Simulation summary

formula  space group  system  method  remark  result  lab value
HfO2  P42/nmc  (100) surface, 9.0 Å film  r²SCAN  doubtful: it includes the strain energy of another functional's geometry  surface energy γ 1.8 J/m2  -
NaC  I4$_1$/acd, No. 142  (110) surface, film 9.5 angstroms in thickness  GGA-PBE  -  electron affinity 1.5 eV  -
α-cristobalite SiO2  P41212  (001) surface, 5.1 Å film  DFT-LDA  -  ionization potential (IP) 7.9 eV  SiO2 (amorphous): ionisation energy = 9.4 eV
Cu2GaBSe4  I-4  neutral O interstitial, 32-atom cell  GGA-PBEsol  -  largest displacement of a host atom 0.746 Å  -
Y$_2$Sc$_3$InN$_6$  Pm, No. 6  neutral nitrogen vacancy (site 6 of 6), 36-atom supercell, referenced to the pure elements  GGA-PBE  -  formation energy 2.9 eV  -
WMoSe$_4$  Pmma, No. 51  freestanding sheet, layer count 1  DFT-LDA  -  calculated minimum direct band gap 1.536 eV  bulk WMoSe4 (alloy, P63/mmc): smallest direct gap = 1.56 eV (optical absorption at room temperature)
YSc$_2$Al$_2$N$_5$  R3m, No. 160  neutral scandium vacancy (site 1 of 2), 40-atom supercell, referenced to the pure elements  SevenNet-0 (machine-learned potential)  -  formation energy 7.8 eV  -
4H-CdI2  P63mc  Te substituting for I (site 1 of 2), 1 in 16  PBE+D3(BJ)  -  largest local spin magnetic moment μ$_{spin}$ 0.298 μB  -
fluorite-type NiSi$_2$  -  -  r²SCAN  -  density of states within about 0.2 eV of the Fermi energy 0.279 states/eV per atom; avg. Fermi velocity v$_F$ 6.929 10⁵ m/s  -
Cd2Zn2Se3S  Fmm2  -  HSE06@PBE  -  calculated VBM–CBM gap 1.8 eV  -
W2V2S5Te3  Cm  neutral V vacancy (site 2 of 2), 24-atom cell, from the pure elements  GGA-PBEsol  doubtful: it includes the strain energy of another functional's geometry  formation energy 4.2 eV  -
InGaSSe  R3m, No. 160  freestanding sheet, 4-layer  PBE+D3(BJ)  -  energy of cleavage 0.3 J/m2  -